TiGeO4 in Cmmm (+0.8% biaxial strain in the (001) plane) was studied in optB88-vdW, where its calculated minimum vertical band gap equals 1.169 eV.

Within PET-OMAD-S (machine-learned potential), RhCu3 in Cmmm (+1.5% biaxial strain in the (001) plane, other dimensions held) is found to have an E_strain of 6.378 meV/atom and a mean in-plane stress σ_∥ (positive = tensile) of 5.551 GPa.

As measured, NbN (Fm-3m) at ambient pressure has a volume of 10.57 Å³/atom (diffraction). Within rVV10, NbN (niobium nitride) in Fm-3m (at 8 GPa) is found to have a mean atomic volume of 10.8 Å³ per atom.

In experiments on MoSSe (Janus 2H-type monolayer, P3m1), the highest zone-centre phonon is 441 cm⁻¹ (monolayer, 298 K, Raman). Within PBE+D3(BJ), 3R-MoSSe (-1% biaxial strain in the (0001) plane) (remark: without LO-TO splitting) is found to have an ω_max(Γ) of 438 cm⁻¹.

tetragonal yttrium oxychloride (-1.5% biaxial strain in the (001) plane) was studied in GGA-PBEsol, where its strain perpendicular to the (001) plane equals 2.336 %.

HfGeO4 (hafnium germanate) in Cmmm (+1% biaxial strain in the (001) plane) was studied in LAK, where its electron effective mass equals 0.38 m0.

Within GGA-PBE, H2CdTiO4 in Pm is found to have an electron effective mass of 1.70 m0.

Measurements on NbP (I41md) find a highest zone-centre phonon of 391 cm⁻¹ (single crystal, Raman at room temperature). Within GGA-PBEsol, NbP (niobium phosphide) in I41md (remark: without LO-TO splitting) is found to have an ω_max(Γ) of 391 cm⁻¹.